{"compound": "Co₃Ir₂Mn₃Zr₂", "space_group": "I4̄, tetragonal", "method": "r2SCAN", "max. atomic moment [μ_B]": 3.77, "net magnetization [T]": 1.17, "Fermi-level spin polarization magnitude [%]": 39, "ferromagnetic stabilization energy relative to the lowest competing magnetic order [meV per magnetic atom]": 52}
{"compound": "Cl₂SiTe₂Zr₄", "space_group": "I4/mmm, tetragonal", "method": "r2SCAN+rVV10", "remark": "the magnetic order is undecided", "max. atomic moment [μ_B]": 0.29, "net magnetization [T]": 0.12, "Fermi-level spin polarization magnitude [%]": 83, "ferromagnetic stabilization energy relative to the lowest competing magnetic order [meV per magnetic atom]": 2.3}
{"compound": "Ag₃O₄", "space_group": "P2₁/c, monoclinic", "method": "r2SCAN", "remark": "the magnetic order is undecided", "max. atomic moment [μ_B]": 0.12, "net magnetization [T]": 0.08, "Fermi-level spin polarization magnitude [%]": 19, "ferromagnetic stabilization energy relative to the lowest competing magnetic order [meV per magnetic atom]": 3}
{"compound": "N₃TaU", "space_group": "Pnma, orthorhombic", "method": "r2SCAN", "max. atomic moment [μ_B]": 1.32, "net magnetization [T]": 0.00, "Fermi-level spin polarization magnitude [%]": 0.0, "ferromagnetic stabilization energy relative to the lowest competing magnetic order [meV per magnetic atom]": -22.1}
{"compound": "β-Mn₂O₇V₂", "space_group": "C2/m, monoclinic", "expt.": "Mn2O7V2 (alpha, triclinic, P-1): ordered moment = 5.19 μB (single crystal, for Mn, 4 K, single-crystal neutron diffraction refinement)", "method": "r2SCAN+U+rVV10", "max. atomic moment [μ_B]": 4.11, "net magnetization [T]": 0.84, "ferromagnetic stabilization energy relative to the lowest competing magnetic order [meV per magnetic atom]": 1}
{"compound": "CuF₂O₂Sr₂", "space_group": "I4/mmm, tetragonal", "method": "HSE06", "max. atomic moment [μ_B]": 0.65, "net magnetization [T]": 0.00}
{"compound": "Cu₂Nd₂O₅", "space_group": "Pbam, orthorhombic", "method": "r2SCAN", "remark": "4f moments left out", "max. atomic moment [μ_B]": 0.52, "net magnetization [T]": 0.00, "ferromagnetic stabilization energy relative to the lowest competing magnetic order [meV per magnetic atom]": -96}
{"compound": "TiCu4Be", "space_group": "P-6m2", "method": "r2SCAN", "max. atomic moment [μ_B]": 0.30, "net magnetization [T]": 0.00, "Fermi-level spin polarization magnitude [%]": 0.0, "ferromagnetic stabilization energy relative to the lowest competing magnetic order [meV per magnetic atom]": -1}
{"compound": "ScFe6Sn2Ge2", "space_group": "R-3m", "method": "r2SCAN", "max. atomic moment [μ_B]": 2.69, "net magnetization [T]": 0.00, "Fermi-level spin polarization magnitude [%]": 0.0, "ferromagnetic stabilization energy relative to the lowest competing magnetic order [meV per magnetic atom]": -30}
{"compound": "CrF₃Rb", "space_group": "P3₁21, trigonal", "method": "r2SCAN+U+rVV10", "max. atomic moment [μ_B]": 3.11, "net magnetization [T]": 0.62, "ferromagnetic stabilization energy relative to the lowest competing magnetic order [meV per magnetic atom]": 12}
{"compound": "B₂EuO₂S₂", "space_group": "C2/c, monoclinic", "method": "r2SCAN", "remark": "the magnetic order is undecided", "max. atomic moment [μ_B]": 6.85, "net magnetization [T]": 0.68, "ferromagnetic stabilization energy relative to the lowest competing magnetic order [meV per magnetic atom]": 1}
{"compound": "EuLiSb", "space_group": "P6₃/mmc, hexagonal", "method": "r2SCAN", "max. atomic moment [μ_B]": 6.94, "net magnetization [T]": 1.01, "Fermi-level spin polarization magnitude [%]": 100, "ferromagnetic stabilization energy relative to the lowest competing magnetic order [meV per magnetic atom]": 5}